At the PBE level, NaBaZrBiO6 in F-43m (+2.4% biaxial strain in the (001) plane) shows an electron effective mass of 0.33 m_0.

According to PET-OMAD-S (machine-learned potential), TiMo3 in R-3m has a Hill shear modulus of 69.86 GPa, an E_VRH of 189.3 GPa, a single-crystal elastic constant C11 of 309.1 GPa, a single-crystal elastic constant C12 of 161.4 GPa, a single-crystal elastic constant C13 of 184.4 GPa and a single-crystal elastic constant C33 of 279.0 GPa.

According to LDA+U, YNbC2 in R-3m has an electronic density of states at the Fermi level N(EF) of 0.172 states/eV per atom and a mean carrier speed at the Fermi energy of 5.072 10⁵ m/s.

At the PBE level, monoclinic GaAl₃B₂P₆ in Cm, monoclinic (-3% biaxial strain in the (100) plane) shows a hole effective mass (harmonic mean over directions) of 0.391 m_0, a total energy per atom referenced to zero strain of 19.61 meV atom⁻¹ and a ⟨σ∥⟩ (tension positive) of -6.179 GPa.

Measurements on WO3 (P21/c) find a smallest direct gap of 3.5 eV (direct optical gap, photoelectrochemical). At the rSCAN level, tetragonal WO₃ in P4/ncc, tetragonal shows a calculated Eg^dir of 0.902 eV.

At the rigid-ion Morse (force field) level, GeSi2O6 in C222 (-0.5% biaxial strain in the (001) plane) shows an atomic volume of 15 Å3/atom.

Measurements on ZrCu2Al (Fm-3m) find a = 6.215 Å (Cu2MnAl type). According to PBEsol, Heusler ZrCu2Al in Fm-3m has a lattice parameter a of 6.175 Å, a ρ of 6.919 g/cc and an average nearest-neighbour interatomic distance of 2.674 Å.

According to LDA, cubic Sn₄C₃Ge in P4̄3m, cubic has a minimum optical phonon frequency ω_min at the Γ point (imaginary modes negative) of 92.69 cm^-1.

According to PW91, orthorhombic Ru₂Co₂PdNi₃ in Pmm2, orthorhombic (remark: doubtful: it includes the strain energy of another functional's geometry) has an E_f of 0.2 eV atom⁻¹.

Experimentally, LiTaO3 (rhombohedral, R3c) has a formation enthalpy of -1416 kJ/mol (powder, 298 K, oxide melt solution calorimetry with thermochemical cycle). According to WC, paraelectric LiTaO₃ (remark: doubtful: it includes the strain energy of another functional's geometry) has an E_f of -2.7 eV atom⁻¹.

At the PET-OMat-S (machine-learned potential) level, monoclinic LuSbAs in C2, monoclinic (+3% uniaxial strain along [010]) shows an atomic volume of 24 Å3/atom.

According to HSE06@PBE, monoclinic SnGeSiN₄ in Pm, monoclinic (-1.2% biaxial strain in the (100) plane) has a calculated Eg^dir of 3.076 eV.

At the SevenNet-l3i5+D3(BJ) (machine-learned potential) level, rhombohedral YSc₂In₂N₅ in R3m, rhombohedral (+1.5% uniaxial strain along [1-100]) shows a total energy per atom referenced to zero strain of 2.300 meV atom⁻¹ and a uniaxial normal stress (compression negative) of 3.889 GPa.

At the r2SCAN+D3(BJ) level, tetragonal BaSr₂Ge₃O₉ in P4/mmm, tetragonal (+4.5% biaxial strain in the (110) plane) shows a near-Fermi-level density of states (DOS, window half-width ≈ 0.4 eV) of 0.179 states/eV per atom.

At the PBE level, cubic SnSiO₄ in F4̄3m, cubic shows an electron effective mass of 0.46 m_0.

According to PBEsol, Re3Bi2S3 in P-62m has a ρ of 11.62 g/cc, an average nearest-neighbour interatomic distance of 2.489 Å, a lattice parameter a of 7.078 Å, a lattice parameter c of 3.534 Å and an average of the 14 shortest interatomic distances from the Bi site of 3.064 Å.

At the PBE level, orthorhombic W₂MoSi₆ in Immm, orthorhombic shows a lattice parameter a of 3.228 Å, a cell parameter along the b axis of 7.877 Å, a lattice parameter c of 9.685 Å, a ρ of 8.526 g/cc and an average nearest-neighbour interatomic distance of 2.612 Å.

In the lab, unstrained HfO2 (phase not stated) shows a smallest direct gap of 5.9 eV. According to GW (G₀W₀@PBE), t-HfO₂ (-1.5% uniaxial strain along [001]) has a calculated Eg^dir of 6.286 eV.

According to SevenNet-l3i5 (machine-learned potential), tetragonal Pb₂HfSnO₆ in P4/mmm, tetragonal has an E_f of -2.0 eV atom⁻¹.

Experiment gives Mo5Si3 (I4/mcm) a volume of 14.17 Å³/atom (diffraction). According to MACE-MPA-0 (machine-learned potential), tetragonal Mo₅Si₃ in I4/mcm, tetragonal has an atomic volume of 14 Å3/atom.

According to PET-MAD-S 1.6 (machine-learned potential), orthorhombic BaLaAuSi₃ in Amm2, orthorhombic has an atomic volume of 24 Å3/atom.

According to MACE-MPA-0 (machine-learned potential), rhombohedral Hf₄WSi₅ in R3̄m, rhombohedral (at 3 GPa) has an atomic volume of 18 Å3/atom.

At the PW91 level, monoclinic Fe₃NiP₄ in Pm, monoclinic (+3% uniaxial strain along [100]) shows a near-Fermi-level density of states (DOS, window half-width ≈ 0.2 eV) of 0.453 states/eV per atom.

At the r2SCAN level, trigonal PbSi₅Ge₆ in P3m1, trigonal shows a near-Fermi-level density of states (DOS, window half-width ≈ 0.4 eV) of 0.107 states/eV per atom.

At the PBE+D3(BJ) level, 1T-NiTe₂ in P3̄m1, trigonal (+1.5% biaxial strain in the (10-10) plane) shows a minimum optical phonon frequency ω_min at the Γ point (imaginary modes negative) of 76.35 cm^-1.

At the PBEsol level, trigonal Mg₂Zn₂SSe₃ in P3m1, trigonal (-0.5% biaxial strain in the (0001) plane) (remark: without LO-TO splitting) shows a maximum zone-center phonon frequency (no LO-TO splitting) of 342 cm^-1.

At the r2SCAN level, tetragonal Ga₄N₂PAs in I4̄2m, tetragonal (+2% biaxial strain in the (110) plane) shows a lattice parameter a of 5.075 Å, a lattice parameter c of 10.23 Å, a ρ of 5.206 g/cc, an average nearest-neighbour interatomic distance of 2.138 Å, a shortest N nearest-neighbour distance of 2.060 Å and a maximum distance from N to its first-shell neighbors of 2.096 Å.

In experiments on Nb2O5 (amorphous), the band gap is 3.4 eV. According to revTPSS, orthorhombic Nb₂O₅ in Pmm2, orthorhombic has a calculated VBM–CBM gap of 1.4 eV.

According to PBEsol, monoclinic Sr₂HfSnS₆ in C2/m, monoclinic (at 1.5 GPa) has an atomic volume of 23 Å3/atom.

According to PBE, BN in P-6m2 (remark: doubtful: it includes the strain energy of another functional's geometry) has an energy relative to wurtzite of 2511 meV atom⁻¹.

At the PBE level, hexagonal HgBi₂ in P6/mmm, hexagonal shows a near-Fermi-level density of states (DOS, window half-width ≈ 0.2 eV) of 0.503 states/eV per atom, a mean carrier speed at the Fermi energy of 9.548 10⁵ m/s, a Hill shear modulus of 12.77 GPa, an E_VRH of 34.81 GPa, a single-crystal elastic constant C11 of 63.17 GPa and a single-crystal elastic constant C12 of 41.79 GPa.

Experiment gives unstrained BaB6 (Pm-3m) a volume of 11.11 Å³/atom (diffraction). According to AM05, cubic BaB₆ in Pm3̄m, cubic (+1.5% biaxial strain in the (111) plane) has an atomic volume of 11 Å3/atom.